## W2MoSi6 (#21), neutral H interstitial (H_i), 36-atom supercell, elemental reference states
PBEsol results
remark: doubtful: it includes the strain energy of another functional's geometry
defect formation energy: 1.88 eV

## Sr4MoWCr2O12 (#139)
PBE results
remark: not the ground state
calculated band gap: 0.00 eV

## V3Cr (#225)
MACE-MPA-0 (machine-learned potential) results
volume: 12.8 Å³/atom

## (11-20) Ti2SeS surface (#187), thickness t = 9.8 Å
PBEsol results
density of states within about 0.2 eV of the Fermi level: 0.822 states/eV per atom

## hexagonal close-packed Ni
LDA results
remark: doubtful
mean Fermi velocity: 1.885 10⁵ m/s

## GdTh2Fe9 (#160)
PBEsol+U results
density of states within about 0.4 eV of the Fermi level: 1.184 states/eV per atom
spin polarisation near the Fermi level: -33.48 %
largest spin moment on one atom: 6.741 μB

## (111) Cu3Au-type MnNi3 surface, thickness t = 6.2 Å
PBE results
surface energy: 2.06 J/m2

## 2H-WTe2 (P63/mmc), sheet, 2 layers
PBE results
ionization energy: 3.94 eV

## (11-20) TiWN surface (#156), thickness t = 6.0 Å
LDA results
work function: 3.29 eV

## LaFeSi (#129), Co substitutional on Fe (Co_Fe), 1 of 8 replaced
PBE results
substitution energy: -0.40 eV

## CdMg3Se4 (#215)
HSE06 results
calculated band gap: 2.90 eV

## TaWS2Se2 (#156), Nb substitutional on Ta (Nb_Ta), 1 of 4 replaced
LDA results
density of states within about 0.4 eV of the Fermi level: 0.363 states/eV per atom

## (010) Sc4InN5 surface (#71), thickness t = 9.0 Å
r2SCAN results
ionization energy: 4.00 eV

## InGaZnO4 (R3m), neutral Ga-on-Zn antisite, 28-atom cell, from the pure elements
LDA results
defect formation energy: -0.19 eV

## LaYAlGaO6 (#146)
PBE results
lattice constant a: 5.456 Å
lattice constant c: 13.22 Å

## InGaSeTe (R3m), under -2.4% of biaxial strain in the (0001) plane (on the ordered crystal's own axes)
PBE+D3(BJ) results
lattice constant a: 3.962 Å
lattice constant c: 25.33 Å

## CuO (#131)
PET-MAD-S 1.6 (machine-learned potential) results
volume: 10.7 Å³/atom
expt.: CuO (C2/c): volume 9.85 Å³/atom (diffraction)

## (0001) hcp Li surface (#194), thickness t = 5.0 Å
r2SCAN results
density of states within about 0.2 eV of the Fermi level: 0.492 states/eV per atom

## HfTi2VO8 (P-1)
HSE06+D3(BJ)-ATM results
net moment: 0.08 μB/atom

## SrPbNb2O6 (#225)
LDA results
density of states within about 0.4 eV of the Fermi level: 0.312 states/eV per atom

## MoAlB MAB phase (Cmcm), (001) surface, 6.2 Å film
WC results
remark: doubtful: it includes the strain energy of another functional's geometry
surface energy: 2.99 J/m2

## Y4HfZr3O14 (#166)
PW91 results
mean electron mass: 0.72 m_e

## α-quartz SiO2 (P3121), (0001) surface, 9.1 Å film
HSE06@PBE results
calculated smallest direct gap: 5.682 eV
expt.: bulk SiO2 (P42/mnm): optical gap 8.75 eV (single crystal, 290 K, optical absorption threshold)

## rock-salt ZnO (#225)
r2SCAN results
volume: 9.8 Å³/atom
expt.: ZnO (P63mc): volume 11.80 Å³/atom (diffraction)